{"compound": "ordered Sn0.5Ge0.5P", "space_group": "I-42d", "method": "AM05", "atomic volume [Å³ per atom]": 22.2}
{"compound": "Zr3VN4 (zirconium vanadium nitride)", "space_group": "Pm-3m", "system": "+0.5% (001) biaxial strain", "method": "SevenNet-l3i5 (machine-learned potential)", "atomic volume [Å³ per atom]": 11.8}
{"compound": "Sc5Al2N7", "space_group": "R-3m", "method": "PET-MAD-S 1.6 (machine-learned potential)", "atomic volume [Å³ per atom]": 10.4}
{"compound": "cubic perovskite magnesium metastannate", "method": "DFT-LDA", "atomic volume [Å³ per atom]": 12.6}
{"compound": "Pt3NiSi4", "space_group": "Pm", "system": "-2% biaxial strain in the (010) plane", "method": "PET-OMat-S (machine-learned potential)", "atomic volume [Å³ per atom]": 14.3}
{"compound": "Ti2AlN3", "space_group": "P63mc", "method": "MACE-MPA-0 (machine-learned potential)", "atomic volume [Å³ per atom]": 11.5}
{"compound": "LiMg6CrO8", "space_group": "P4/mmm", "method": "PBE+U", "atomic volume [Å³ per atom]": 9.4}
{"compound": "β-tin silicon", "space_group": "I41/amd", "method": "GGA-PBE", "atomic volume [Å³ per atom]": 15.4, "measured": "Si (Fd-3m): volume 20.02 Å³/atom (diffraction)"}
{"compound": "Mn3Fe3GaBi", "space_group": "P-6m2", "system": "-2% uniaxial strain along [0001]", "method": "PET-OMat-S (machine-learned potential)", "atomic volume [Å³ per atom]": 13.5}
{"compound": "Re3SnS4Se4", "space_group": "Pmm2", "method": "PBE+D3(BJ)", "atomic volume [Å³ per atom]": 19.7}
{"compound": "In6AlP5As2", "space_group": "R3m", "system": "+3% (0001) biaxial strain", "method": "GFN1-xTB (tight binding)", "atomic volume [Å³ per atom]": 26.8}
{"compound": "PdNiGe2 (palladium nickel germanide)", "space_group": "P21/m", "system": "+0.5% (001) biaxial strain", "method": "GGA-PBE", "atomic volume [Å³ per atom]": 15.3}
{"compound": "Sc3RuC4 (scandium ruthenium carbide)", "space_group": "Immm", "method": "r²SCAN", "atomic volume [Å³ per atom]": 11.5, "measured": "volume 11.51 Å³/atom (293 K, diffraction)"}
{"compound": "cubic lead titanate", "system": "starting symmetry: Pmmm", "method": "PBE+U", "atomic volume [Å³ per atom]": 12.6, "measured": "PbTiO3 (P4mm): volume 12.68 Å³/atom (298 K, diffraction)"}
{"compound": "Ti3CuAl2", "space_group": "P2/m", "method": "EAM (force field)", "atomic volume [Å³ per atom]": 16.4}
{"compound": "ScCu2InO4 (scandium copper indium oxide)", "space_group": "P-3m1", "method": "SevenNet-l3i5+D3(BJ) (machine-learned potential)", "atomic volume [Å³ per atom]": 13.3}
{"compound": "Mn2TiSnO6 (manganese titanium tin oxide)", "space_group": "R3", "method": "MACE-MPA-0 (machine-learned potential)", "atomic volume [Å³ per atom]": 11.9}
{"compound": "La3Hg", "space_group": "I4/mmm", "method": "GGA-PBEsol", "atomic volume [Å³ per atom]": 29.5}
{"compound": "NaZnHCl2", "space_group": "Pmmm", "method": "GGA-PBEsol", "atomic volume [Å³ per atom]": 16.8}
{"compound": "Ga3AlP3Sb", "space_group": "P3m1", "system": "-3% biaxial strain in the (10-10) plane", "method": "GGA-PBEsol", "atomic volume [Å³ per atom]": 21.3}
{"compound": "BaPbSn2O6", "space_group": "P4/mmm", "method": "r²SCAN", "atomic volume [Å³ per atom]": 13.8}
{"compound": "ordered Sn0.5Ge0.25Si0.25", "space_group": "Pmm2", "system": "+2% (001) biaxial strain", "method": "GGA-PBE", "atomic volume [Å³ per atom]": 29.8}
{"compound": "CdZnSSe", "space_group": "P3m1", "method": "Stillinger-Weber (force field)", "atomic volume [Å³ per atom]": 23.6}
{"compound": "ZrTiSe4", "space_group": "P2/m", "system": "+1% biaxial strain in the (100) plane", "method": "PBE+D3(BJ)", "atomic volume [Å³ per atom]": 22.7, "measured": "unstrained ZrTiSe4 (P2/m): volume 23.13 Å³/atom (diffraction)"}
{"compound": "P3Se2S", "space_group": "P-3m1", "method": "PET-MAD-S 1.6 (machine-learned potential)", "atomic volume [Å³ per atom]": 18.0}
{"compound": "PbSrTi2O6 (lead strontium titanium oxide)", "space_group": "P4/mmm", "system": "under 20 GPa", "method": "MACE-MPA-0 (machine-learned potential)", "atomic volume [Å³ per atom]": 11.3}
{"compound": "gold", "system": "under uniaxial strain of -1.6% in the [001] direction", "method": "EAM (force field)", "atomic volume [Å³ per atom]": 16.8, "measured": "unstrained Au (Fm-3m): volume 16.96 Å³/atom (diffraction)"}
{"compound": "PbAl2ZrO6 (lead aluminum zirconium oxide)", "space_group": "P4/mmm", "method": "MACE-MPA-0 (machine-learned potential)", "atomic volume [Å³ per atom]": 10.6}
{"compound": "HfReSe4", "space_group": "P2/m", "system": "at 4 GPa", "method": "PBE+D3(BJ)", "atomic volume [Å³ per atom]": 19.5}
{"compound": "Rb2PbO3 (rubidium lead oxide)", "space_group": "Cmcm", "method": "GGA-PBE", "atomic volume [Å³ per atom]": 21.7, "measured": "Rb2PbO3 (Cmc21): volume 20.34 Å³/atom (diffraction)"}
{"compound": "K2TaNbO6 (potassium tantalum niobium oxide)", "space_group": "Fm-3m", "system": "under 2.5 GPa", "method": "DFT-LDA", "atomic volume [Å³ per atom]": 12.3}
{"compound": "wurtzite InAs", "space_group": "P63mc", "method": "PET-MAD-S 1.6 (machine-learned potential)", "atomic volume [Å³ per atom]": 28.4, "measured": "InAs (F-43m): volume 27.79 Å³/atom (diffraction)"}